tetragonal platinous sulfide by PET-MAD-S 1.6 (machine-learned potential) => V/N 19 Å3/atom [expt.: volume 18.36 Å³/atom (diffraction)]
cubic aluminium arsenide, under biaxial strain of +1.6% in the (111) plane by GGA-PBEsol => V/N 24 Å3/atom [expt.: unstrained AlAs (F-43m): volume 22.67 Å³/atom (diffraction)]
TiW2CN2 (space group P-6m2) by r²SCAN => V/N 10 Å3/atom
TiCoCuAl (space group P4mm) by GGA-PBE => V/N 13 Å3/atom
periclase (magnesium monoxide) by PBE+D3(BJ) => V/N 9 Å3/atom [expt.: volume 9.34 Å³/atom (diffraction)]
rocksalt strontium monosulfide (space group No. 225), at a pressure of 8 GPa by GGA-PBE => V/N 25 Å3/atom [expt.: SrS (Fm-3m) at ambient pressure: volume 27.14 Å³/atom (diffraction)]
bcc elemental barium, at a pressure of 4.5 GPa by LDA => V/N 39 Å3/atom [expt.: Ba (Im-3m) at ambient pressure: volume 63.44 Å³/atom (300 K, diffraction)]
delafossite copper indium oxide (space group No. 166) by GGA-PBEsol => V/N 14 Å3/atom [expt.: volume 13.60 Å³/atom (diffraction)]
CoVSi (space group No. 216) by LDA => V/N 13 Å3/atom [expt.: CoVSi (Pnma): volume 12.23 Å³/atom (293 K, diffraction)]
Zr2N2S (space group No. 164), under biaxial strain of +1% in the (0001) plane by GGA-PBEsol => V/N 14 Å3/atom [expt.: unstrained Zr2N2S (P-3m1): volume 14.43 Å³/atom (diffraction)]
boron nitride (space group No. 187) by revPBE+D3(BJ) => V/N 6 Å3/atom [expt.: BN (F-43m): volume 5.91 Å³/atom (diffraction)]
alpha-Ti (space group P63/mmc), at 10 GPa by GGA-PBEsol => V/N 15 Å3/atom [expt.: Ti (P63/mmc) at ambient pressure: volume 17.66 Å³/atom (diffraction)]
NbGeSb (space group P4/nmm) by GGA-PBEsol => V/N 19 Å3/atom
zinc-blende GaAs (space group F-43m), -3% biaxial strain in the (111) plane by PET-OMat-S (machine-learned potential) => V/N 23 Å3/atom [expt.: unstrained GaAs (F-43m): volume 22.59 Å³/atom (diffraction)]
epsilon-zirconium(II) hydride (space group No. 139) by LDA => V/N 9 Å3/atom [expt.: volume 9.09 Å³/atom (diffraction)]
rocksalt lead monosulfide by LAK => V/N 28 Å3/atom [expt.: volume 25.98 Å³/atom (200 K, diffraction)]